Calculated properties

When chalcopyrite CuGaS2 (space group I-42d) is calculated with DFT (r2SCAN), the volume per atom is 19 A^3/atom. As measured, it has a volume of 18.72 Å³/atom (diffraction).
We ran PET-OMat-S (machine-learned potential) on Ge1 In1 Sc1 (space group Cmcm) and found that its volume per atom is 21 A^3/atom.
We ran DFT-PBEsol on B1 Ge2 Mn6 (space group P-62m) (+1% uniaxial strain along [11-20]) and found that its volume per atom is 11 A^3/atom.
We ran DFT-PBEsol on Cu2CdGeS4 (space group P1) and found that its volume per atom is 19 A^3/atom. When Cu2CdGeS4 (Pmn21) is measured, the volume is 19.85 Å³/atom (diffraction).